## IrPtSi2 in Pmn21, (100) face, 5.3 Å thick
LDA results
density of states within about 0.4 eV of the Fermi level: 0.429 states/eV per atom

## AuCdSn2 in P-3m1
PET-MAD-S 1.6 (machine-learned potential) results
formation energy: -0.07 eV per atom

## Ga2AlAs3 in P3m1, (11-20) face, 6.0 Å thick
PBE+D3(BJ) results
remark: doubtful: it includes the strain energy of another functional's geometry
surface energy: 0.90 J/m²

## ordered GaAs0.5P0.5 in Cm, (010) face, 11.7 Å thick
LDA results
ionization potential: 5.39 eV

## InAl2N3 in Cmc21
SevenNet-0 (machine-learned potential) results
formation energy: -0.94 eV per atom

## ordered In0.5Ga0.5N in I-42d, Pb-on-Ga substitution, 1 out of 8
r2SCAN results
substitution energy: 3.60 eV

## ordered AlIn0.5Ga0.5O3 in P-3m1, neutral O interstitial, supercell of 30 atoms
PBEsol results
calculated widest gap near the Fermi level: 2.436 eV
calculated gap between filled and empty levels: 2.436 eV

## HfNbC2 in P4/mmm, (110) face, 9.1 Å thick
PBEsol results
surface energy: 1.69 J/m²

## Ta, (001) film, about 10 Å thick
PBE results
work function: 3.81 eV

## Al8C3Si3 in P1, neutral C-site vacancy (site 3 of 3), supercell of 28 atoms
rev-vdW-DF2 results
density of states within about 0.4 eV of the Fermi level: 0.263 states/eV per atom

## zincblende SiC
LDA results
volume: 10.1 Å³ per atom
experiment: volume 10.35 Å³/atom (diffraction)

## TiTaNbC3 in P3m1
RPBE results
density of states within about 0.4 eV of the Fermi level: 0.333 states/eV per atom

## TiSi, (010) surface slab, thickness ≈ 8 Å, W substituted for the outermost Ti
PBE results
calculated band gap: 0.00 eV

## MgSiO3 in C2/m
PBEsol results
remark: without LO-TO splitting
highest zone-center phonon frequency: 992 cm⁻¹
experiment: MgSiO3 (R-3): highest zone-centre phonon 802 cm⁻¹ (powder, 293 K, Raman spectroscopy)

## Ti2TaNiPd2Ge3 in Amm2
LDA results
remark: doubtful: it includes the strain energy of another functional's geometry
formation energy: -0.65 eV per atom

## LuScTa2O8 in Cm
r2SCAN results
formation energy: -3.47 eV per atom

## Ti3MoAl8 in Amm2, neutral Ti-on-Al antisite (next to 8 Al, 2 Mo and 2 Ti), 36-atom cell
r2SCAN results
mean outward shift of the defect site's first shell of neighbours: 0.003 Å
largest shift of a host atom: 0.137 Å

## ordered Mg0.5Zn0.5Te in R3m, (11-20) face, 4.4 Å thick
HSEsol results
ionization potential: 6.24 eV

## Hg3ZnTe4 in P-43m, Sb substituting for Te, 1 in 16
SCAN results
remark: doubtful: it includes the strain energy of another functional's geometry
substitution energy: 0.73 eV

## FeNi6 in C2/m, (100) face, 4.1 Å thick
PBEsol results
net magnetic moment: 1.04 μB per atom

## CaO, (001) surface slab, around 14 Å in thickness
RPBE results
calculated smallest direct gap: 2.802 eV

## ordered Sn0.75Si0.25O2 in Cmmm, neutral Sn-site vacancy (site 2 of 2), pure-element reservoirs, 24-atom supercell
PBE results
remark: doubtful
formation energy: 10.01 eV

## Ta3MoSe8 in Cm, P substituting for Se (site 7 of 8), 12.5% P
r2SCAN+D3(BJ) results
density of states within about 0.4 eV of the Fermi level: 0.510 states/eV per atom

## Ti3SnS8 in P-3m1
optB88-vdW results
volume: 20.5 Å³ per atom